Calculated properties

1. CdSb-type ZnAs, uniaxially strained by -0.8% along [010]: r2SCAN meta-GGA lowest zone-centre optic mode frequency (negative when imaginary) 57.15 cm-1, isotropic average of the lattice thermal conductivity tensor at 300 K 3.386 W/mK, isotopically pure lattice thermal conductivity κ_pure at 300 K, averaged over x, y and z 3.402 W/mK [expt.: unstrained ZnAs (Pbca): thermal conductivity 2 W/(m K) (295 K, total conductivity measured at 2-400 K)]
2. Cu, uniaxially strained by -2% along [001]: PET-OMAD-S (machine-learned potential) mean atomic volume 11 Å³/atom [expt.: unstrained Cu (Fm-3m): volume 11.83 Å³/atom (diffraction)]
3. CdGa2Se2 (R-3m): PET-OMat-S (machine-learned potential) B_0 13 GPa
4. RhCu2Ga (P4/mmm): DFT (PBEsol) B_0 188 GPa
5. CuInAl3GaO8 (R3m): HSE06 hybrid DFT unit cell dimension a 5.811 Å, cell parameter along the c axis 14.54 Å, density 5.355 g/cm^3, average nearest-neighbor distance 1.932 Å, shortest O–neighbor distance in the first coordination shell 1.891 Å, largest O–ligand distance in the first coordination shell 2.043 Å
6. NiAs-type MgTe: r²SCAN0 calculated electronic band gap 2.5 eV [expt.: MgTe (phase not stated): band gap 3.5 eV (approximate)]
7. CaTlInBr2Cl2 (Cm): PET-OMAD-S (machine-learned potential) transverse acoustic velocity v_T in polycrystalline form 1.250 km s⁻¹, elastic Debye temperature θ_D 131.3 K
8. GeBi2Te4 (R-3m), uniaxially strained by +1.5% along [1-100]: rVV10 (remark: without LO-TO splitting) highest Γ-point phonon frequency 138 cm-1 [expt.: unstrained GeBi2Te4 (R-3m): highest zone-centre phonon 152 cm⁻¹ (single crystal, 300 K, Raman scattering)]
9. ordered Ag2ZnSn0.5Ge0.5S4 (P1): HISS mean atomic volume 22 Å³/atom
10. BaTiP2 (R-3m), same cell size and shape as BaZrP2: PET-OMat-S (machine-learned potential) lowest zone-centre optic mode frequency (negative when imaginary) 82.66 cm-1
11. ordered Sc0.5In0.25Ga0.25N (R3m): DFT (PBEsol) lowest zone-centre optic mode frequency (negative when imaginary) 104.9 cm-1, lattice thermal conductivity perpendicular to the c axis at 300 K 6.856 W/mK
12. YInS2 (R-3m): r2SCAN meta-GGA elastic Debye temperature θ_D 274.7 K
13. Ge7C (Amm2), +1.6% biaxial strain in the (001) plane, other dimensions held: DFT-LDA DOS near E_F (about ±0.2 eV) 0.103 states/eV per atom, strain energy 5.871 meV/atom, average in-plane stress (tensile positive) 2.959 GPa
14. Zr2AgAs4 (P-4m2): HSE06 hybrid DFT mean atomic volume 20 Å³/atom
15. wurtzite AlAs (P63mc), uniaxially strained by -1.2% along [0001]: r2SCAN meta-GGA strain energy 1.554 meV/atom, longitudinal stress in uniaxial tension (+) or compression (−) -1.809 GPa
16. TiAuAl (I4mm): r2SCAN meta-GGA mean atomic volume 16 Å³/atom
17. BaMg2O3 (Immm), +1.6% biaxial strain in the (100) plane: DFT (PBEsol) strain energy 3.586 meV/atom, average in-plane stress (tensile positive) 2.930 GPa
18. Rh2PdAl (I4/mmm), same cell size and shape as Rh2PdSn: DFT (PBEsol) DOS near E_F (about ±0.2 eV) 1.382 states/eV per atom, average Fermi velocity 2.062 10⁵ m/s, orientationally averaged unscreened plasma frequency 3.652 eV, bare in-plane plasma frequency ω_p,ab 3.700 eV, bare c-axis plasma frequency ω_p,c 3.552 eV, ρ_0λ averaged over transport directions 10.12 10⁻¹⁶ Ω m²
19. HfZrZnAg (P4mm): r2SCAN meta-GGA density 9.635 g/cm^3, average nearest-neighbor distance 2.838 Å, unit cell dimension a 3.352 Å, cell parameter along the c axis 6.792 Å, avg. NN distance at the Zn site (14 neighbors) 3.051 Å
20. LaTiCu2Ga (I-4m2): r2SCAN meta-GGA ρ_ph(300 K) in the ab plane 98.79 micro-ohm cm, ρ_ph(300 K) along c 102.4 micro-ohm cm, e-ph coupling constant 0.446, electron mean free path at 300 K 2.554 nm
21. CsHS (P21/m): DFT (PBEsol) lowest zone-centre optic mode frequency (negative when imaginary) 14.39 cm-1, orientationally averaged electronic relative permittivity ε_r,∞ 2.985, n_∞ (orientational average) 1.728
22. SrCuPF (P4/nmm): DFT (PBEsol) (remark: without LO-TO splitting) highest Γ-point phonon frequency 310 cm-1
23. AlB3N4 (P-4m2), +1.2% isotropic strain within the (001) plane: B1WC calculated lowest direct bandgap 4.610 eV
24. Cd2Mg3S2Te3 (R3m): r2SCAN meta-GGA lowest zone-centre optic mode frequency (negative when imaginary) 24.13 cm-1